According to r²SCAN+SOC, the (0001) surface of Ir3Rh3Pt (space group R-3) (8.8 Å film) has an electronic density of states near the Fermi level (within about 0.2 eV) of 1.226 states/eV per atom.
At the rev-vdW-DF2 level, TaWCr2(110) (space group Fm-3m) (6.4 Å thin film) shows an electronic density of states near the Fermi level (within about 0.2 eV) of 1.411 states/eV per atom.
According to rMS-RPBEl, In8Sn (space group I4/mmm) has an electronic density of states near the Fermi level (within about 0.2 eV) of 0.442 states/eV per atom.
According to r²SCAN, the (001) surface of CaPtGe (space group P213) (6.4 Å film) has an electronic density of states near the Fermi level (within about 0.2 eV) of 0.452 states/eV per atom.
According to r²SCAN, a (100) film of Ca2Ni2Ge (about 9 Å thick (on the ordered crystal's own axes)) (remark: doubtful) has an electronic density of states near the Fermi level (within about 0.2 eV) of 0.577 states/eV per atom.
According to SCAN+rVV10, Y8Ag2Ga(110) (space group C2/m) (9.8 Å thin film) has an electronic density of states near the Fermi level (within about 0.2 eV) of 1.246 states/eV per atom.
According to r²SCAN+D3(BJ), a nanosheet of GeSeTe (space group P3m1) (3-layer) has an electronic density of states near the Fermi level (within about 0.2 eV) of 0.519 states/eV per atom.
According to optPBE-vdW, NiAgCu2Al6 (space group Cm) has an electronic density of states near the Fermi level (within about 0.2 eV) of 0.265 states/eV per atom.
At the r²SCAN+D3(BJ)+SOC level, the (100) surface of BaZn2Al5 (space group Immm) (10.6 Å film) shows an electronic density of states near the Fermi level (within about 0.2 eV) of 0.345 states/eV per atom.
According to vdW-DF-C09, the (110) surface of TaNiAl2 (space group P4/mmm) (8.0 Å film) has an electronic density of states near the Fermi level (within about 0.2 eV) of 0.500 states/eV per atom.
At the HSE06+D3(BJ) level, a sheet of OsO2Cl2 (space group I4/mmm) (2 layers) (remark: doubtful) shows an electronic density of states near the Fermi level (within about 0.2 eV) of 0.358 states/eV per atom, an electron spin polarization in an energy window around EF of -31.12 % and a maximum atom-resolved spin moment of 0.470 μB.
According to HSE06, LaAg2Al2 (space group P4/nmm) has an electronic density of states near the Fermi level (within about 0.2 eV) of 0.523 states/eV per atom.
At the HSE06 level, CoNi2Se4(010) (space group C2/m) (5.4 Å thin film) shows an electronic density of states near the Fermi level (within about 0.2 eV) of 0.127 states/eV per atom.
At the PBEsol level, BaAuNiSn2(100) (space group P4/nmm) (9.4 Å thin film) (remark: doubtful) shows an electronic density of states near the Fermi level (within about 0.2 eV) of 0.718 states/eV per atom.
According to HSE06, the (110) surface of CrRh2Te4 (space group C2/m) (7.5 Å film) has an electronic density of states near the Fermi level (within about 0.2 eV) of 0.135 states/eV per atom, an electron spin polarization in an energy window around EF of 57.43 % and a maximum atom-resolved spin moment of 3.626 μB.
According to mBEEF, Ag3Cu4 (space group R-3m) has an electronic density of states near the Fermi level (within about 0.2 eV) of 0.274 states/eV per atom.
According to r²SCAN+SOC, Sc4AgZn5 (space group P4/mmm) has an electronic density of states near the Fermi level (within about 0.2 eV) of 0.612 states/eV per atom.
At the r²SCAN+SOC level, SrMgHfPt2 (space group I-4m2) shows an electronic density of states near the Fermi level (within about 0.2 eV) of 0.557 states/eV per atom.
According to PBEsol, MoCo3Al2(110) (space group P4/mmm) (9.7 Å thin film) has an electronic density of states near the Fermi level (within about 0.2 eV) of 0.765 states/eV per atom.
According to HSE06, the (10-10) surface of Zr2NiZn3 (space group P63/mmc) (8.8 Å film) has an electronic density of states near the Fermi level (within about 0.2 eV) of 0.505 states/eV per atom, an electron spin polarization in an energy window around EF of 0.09 % and a maximum atom-resolved spin moment of 0.842 μB.
According to LDA, YAu2Ga2(100) (space group I4/mmm) (4.0 Å thin film) has an electronic density of states near the Fermi level (within about 0.2 eV) of 0.658 states/eV per atom.
According to optPBE-vdW, AuCu3-type UPb3 (space group Pm-3m) (remark: not the ground state) has an electronic density of states near the Fermi level (within about 0.2 eV) of 2.131 states/eV per atom, a Fermi velocity averaged over the Fermi surface of 1.790 10⁵ m/s, an electron spin polarization in an energy window around EF of 64.43 % and a maximum atom-resolved spin moment of 2.497 μB. In experiments on UPb3 (Pm-3m), the ordered moment is 1.7 μB (polycrystal, for U, 4.2 K, powder neutron diffraction).
At the PBEsol level, TiNb2Ge2(100) (space group P4/mbm) (10.1 Å thin film) shows an electronic density of states near the Fermi level (within about 0.2 eV) of 0.855 states/eV per atom.
At the LDA level, MgAg2Cu(100) (space group I-4m2) (7.9 Å thin film) shows an electronic density of states near the Fermi level (within about 0.2 eV) of 0.317 states/eV per atom.
At the HISS level, Ir5Rh4(100) (space group I4/mmm) (4.0 Å thin film) shows an electronic density of states near the Fermi level (within about 0.2 eV) of 0.616 states/eV per atom.
According to r²SCAN, V10Mo(001) (space group C2/m) (11.2 Å thin film) has an electronic density of states near the Fermi level (within about 0.2 eV) of 1.431 states/eV per atom.
According to HSE06, Hf2TiCrC4 (space group C2/m) has an electronic density of states near the Fermi level (within about 0.2 eV) of 0.171 states/eV per atom, an electron spin polarization in an energy window around EF of 45.96 % and a maximum atom-resolved spin moment of 2.147 μB.
At the mTASK level, SrLaPd2As2 (space group P-3m1) shows an electronic density of states near the Fermi level (within about 0.2 eV) of 0.206 states/eV per atom.
According to PBEsol, a slab model of the (10-10) surface of KCoCl3 (roughly 12 angstroms thick, using the ordered phase's crystallographic axes, outermost potassium atoms replaced by cesium) has an electronic density of states near the Fermi level (within about 0.2 eV) of 0.848 states/eV per atom, an electron spin polarization in an energy window around EF of -94.67 % and a maximum atom-resolved spin moment of 2.449 μB.
At the PBEsol level, a slab model of the (101) surface of Hf3Si2 (thickness of about 8 Å, with substitution of the outermost Hf by Ta) shows an electronic density of states near the Fermi level (within about 0.2 eV) of 0.723 states/eV per atom.
According to HISS, ScCuIn(10-10) (space group P-62m) (6.3 Å thin film) has an electronic density of states near the Fermi level (within about 0.2 eV) of 0.622 states/eV per atom.
According to PBEsol, LaRh2(10-10) (space group P6_3/mmc) (9.3 Å thin film) has an electronic density of states near the Fermi level (within about 0.2 eV) of 0.933 states/eV per atom.